Simulation summary

Calculations on SiGe3O8 (space group Immm) (-3% biaxial strain in the (001) plane) with PBE+D3(BJ) yield a volume of 8.8 Å3/atom.
Calculations on Sn2NiAg (space group P-3m1, #164) with PBE yield a density of 8.202 g cm⁻³, a mean nearest-neighbour (NN) spacing of 2.666 angstrom, a length of lattice vector a of 4.149 angstrom, a c of 5.485 angstrom and an average Ni-site bond length (8 nearest neighbors) of 2.666 angstrom.
With revPBE, we obtain for a nanosheet of Ta2NaS4 a calculated E_gap of 0.00 eV.
Calculations on zinc-blende InP (space group F-43m, #216) (-2.25% [110] uniaxial strain, lateral dimensions fixed) with PBEsol yield an E_strain of 4.900 meV per atom and a uniaxial tensile stress (negative in compression) of -2.761 GPa.
Calculations on ZnAl6SnN8 (space group Pm) with SevenNet-l3i5 (machine-learned potential) yield a G_VRH of 95.36 GPa, a Young's modulus (Voigt–Reuss–Hill average) of 242.7 GPa, a Poisson's ratio (Voigt–Reuss–Hill average) of 0.273, a longitudinal sound speed in the polycrystalline material of 8.560 km/s, a transverse acoustic velocity vT in polycrystalline form of 4.785 km/s and a θD from the mean sound velocity of 704.4 K.
Calculations on BiSb3Se3Te3 (space group R3m, #160) (uniaxial strain ε = +0.8% along [100]) with SCAN yield a calculated minimum direct band gap of 0.216 eV.
Calculations on SnHfSi2O8 (space group I-4m2, #119) (uniaxial strain ε = -1% along [001]) with MACE-MPA-0 (machine-learned potential) yield a volume of 11.0 Å3/atom.
With MACE-MPA-0 (machine-learned potential), we obtain for Sn2NiPdCu4 (space group Pmm2, #25) a G_VRH of 39.34 GPa, a Young's modulus (Voigt–Reuss–Hill average) of 106.7 GPa, a Poisson's ratio (Voigt–Reuss–Hill average) of 0.355, a longitudinal sound speed in the polycrystalline material of 4.312 km/s, a transverse acoustic velocity vT in polycrystalline form of 2.042 km/s and a θD from the mean sound velocity of 280.9 K.
With PBEsol, we obtain for Cu2GaAlO4 (space group P-3m1) a formation energy from the elements of -1.77 eV atom⁻¹.
With PBE, we obtain for Ni5Pr2B4 (space group C2/m, #12) a formation energy from the elements of -0.46 eV atom⁻¹.
Calculations on NiFeB2 (space group Imma, #74) with PBEsol yield a volume of 7.8 Å3/atom.
Calculations on Au3PdSn4 (space group P2/m) with PBE yield a length of lattice vector a of 5.699 angstrom, a cell length b of 4.318 angstrom, a c of 7.473 angstrom, a density of 10.59 g cm⁻³, a mean nearest-neighbour (NN) spacing of 2.822 angstrom and an interaxial angle β in the conventional cell of 90.37 deg.
With WC, we obtain for NiB (space group Cmcm) (-1.5% uniaxial strain along [001]) a DOS near EF (about ±0.2 eV) of 0.280 states/eV per atom and a Fermi-surface average of vF of 4.728 10⁵ m/s.
Calculations on NiRe5 (space group Cmmm, #65) (at 7.5 GPa) with PBEsol yield a density of 20.11 g cm⁻³, a mean nearest-neighbour (NN) spacing of 2.645 angstrom and an average Re-site bond length (14 nearest neighbors) of 2.836 angstrom.
Experiment gives unstrained WMgSr2O6 (I4/m) an optical gap of 3.6 eV (onset of absorption, approximate). With r2SCAN, we obtain for WMgSr2O6 (space group I4/m, #87) (biaxial ε∥ = -2%, (001) plane) a calculated minimum direct band gap of 3.593 eV.
With GW (G0W0 from PBEsol), we obtain for Li2O (space group Pn-3m, #224) a calculated minimum direct band gap of 5.035 eV.
With rev-vdW-DF2, we obtain for In2PbS2Te2 (space group R3m, #160) a DOS near EF (about ±0.2 eV) of 0.608 states/eV per atom.
Measurements on unstrained SnZnCu2Se4 (I-42m) find a volume of 22.93 Å³/atom (diffraction). Calculations on kesterite SnZnCu2Se4 (biaxial ε∥ = +3%, (100) plane) with PBEsol yield a volume of 23.2 Å3/atom.
With SevenNet-l3i5 (machine-learned potential), we obtain for LiRuPb2 (space group Fm-3m) a volume of 20.0 Å3/atom.
With PET-OMat-S (machine-learned potential), we obtain for MoTiN2 (space group Cc, #9) (biaxial ε∥ = +0.75%, (100) plane) an E_strain of 2.134 meV per atom and an average in-plane stress (tensile positive) of 4.355 GPa.
With PBE+D3(BJ), we obtain for SiSe2 (space group Ibam) (-0.75% biaxial strain in the (100) plane) a lowest zone-center optical phonon frequency (negative if imaginary) of 56.57 cm^-1, a direction-averaged optical dielectric constant of 5.702 and a zero-frequency electronic refractive index (directional average) of 2.388.
Calculations on SnCr2BaO6 (space group P4/mmm, #123) with PBEsol yield a formation energy from the elements of -2.00 eV atom⁻¹.
With PBEsol, we obtain for In2BiLuO6 (space group P-3m1, #164) a formation energy from the elements of -2.00 eV atom⁻¹.
In the lab, FeSi (B20, P213) shows a band gap of 0.05 eV (at low temperature, approximate). With LDA, we obtain for FeSi (space group P6_3/mmc, #194) (starting prototype: NiAs) a calculated E_gap of 0.00 eV.